| Formula | Symmetry | Case | Functional | Calculated band gap [eV] | experiment |
|---|---|---|---|---|---|
| trigonal Ir₇Ni₂ | P3̄1m, No. 162 | - | HISS | 0.0 | - |
| MoSi2-type Cr₂Al | - | -2% [100] uniaxial strain | HSE12 | 0.0 | - |
| monoclinic Sb₃GaS₄Te₂ | Cm, No. 8 | - | rMS-RPBEl | 0.0 | - |
| monoclinic Sn₃As₂Se₃Te₃ | C2/m, No. 12 | - | HSE06 | 0.0 | - |
| rhombohedral Zn₃Al₂S₅Se | R3, No. 146 | - | revPBE0 | 4.2 | - |
| triclinic C₂₀Br₁₄N₄ | P1̄, No. 2 | at 3 GPa | HSE06+D3 | 1.9 | - |
| tetragonal V₄Mo₃Cu | P4/mmm, No. 123 | - | WC | 0.0 | - |
| monoclinic SiBiTe₃ | P2₁/m, No. 11 | - | r2SCAN+rVV10 | 0.0 | SiBiTe3 (R-3): band gap = 0.25 eV (infrared absorption edge) |